DFT results

G0W0 with the Bethe-Salpeter equation (from r2SCAN) gives TiSn5O12 (space group P2/c) a theoretical Eg^opt (G0W0+BSE) of 3.85 eV and a theoretical exciton binding energy included in the optical gap of 0.38 eV.

G0W0 with the Bethe-Salpeter equation (from r2SCAN) gives Na2Sr7O8 (space group P-3m1) a theoretical Eg^opt (G0W0+BSE) of 5.09 eV, a G0W0-BSE energy of the first direct exciton of 5.09 eV and a theoretical exciton binding energy included in the optical gap of 0.62 eV.

G0W0 with the Bethe-Salpeter equation (from r2SCAN) gives AlSbO4 (space group I4_1md) a theoretical Eg^opt (G0W0+BSE) of 4.11 eV, a G0W0-BSE energy of the first direct exciton of 4.11 eV and a theoretical exciton binding energy included in the optical gap of 0.31 eV.

G0W0 with the Bethe-Salpeter equation (from r2SCAN) gives Sc2IF5 (space group P4/mmm) a theoretical Eg^opt (G0W0+BSE) of 4.13 eV, a G0W0-BSE energy of the first direct exciton of 4.19 eV and a theoretical exciton binding energy included in the optical gap of 1.23 eV.

G0W0 with the Bethe-Salpeter equation (from r2SCAN) predicts that LaTiTaO6 (space group P-31m) has a theoretical Eg^opt (G0W0+BSE) of 4.56 eV, a G0W0-BSE energy of the first direct exciton of 4.61 eV and a theoretical exciton binding energy included in the optical gap of 0.60 eV.

G0W0 with the Bethe-Salpeter equation (from r2SCAN) predicts that K2NiF4-type Sr2TiO4 (remark: estimated for the indirect exciton, with the direct one at 3.87 eV) has a theoretical Eg^opt (G0W0+BSE) of 3.58 eV. When Sr2TiO4 (I4/mmm) is measured, the band gap is 3.25 eV (powder, photoelectrochemical photocurrent spectrum).

G0W0 with the Bethe-Salpeter equation (from r2SCAN) predicts that Mg5O4Te (space group P-42_1m) has a theoretical Eg^opt (G0W0+BSE) of 2.99 eV, a G0W0-BSE energy of the first direct exciton of 3.02 eV and a theoretical exciton binding energy included in the optical gap of 0.26 eV.

G0W0 with the Bethe-Salpeter equation (from r2SCAN) gives Fe4C13O12S4 (space group P-1) a theoretical Eg^opt (G0W0+BSE) of 2.56 eV, a G0W0-BSE energy of the first direct exciton of 2.56 eV and a theoretical exciton binding energy included in the optical gap of 1.66 eV.

G0W0 with the Bethe-Salpeter equation (from r2SCAN) gives Li2O (space group Fm-3m) (remark: estimated for the indirect exciton, with the direct one at 7.71 eV) a theoretical Eg^opt (G0W0+BSE) of 7.19 eV. In the lab, it shows an optical gap of 6.6 eV (optical absorption).

G0W0 with the Wannier-Mott model (from r2SCAN) gives Ga2S3 (space group I-42d) (remark: with the binding by the Wannier-Mott model) a theoretical Eg^opt (G0W0+BSE) of 3.07 eV. As measured, Ga2S3 (Cc) has a band gap of 3.2 eV.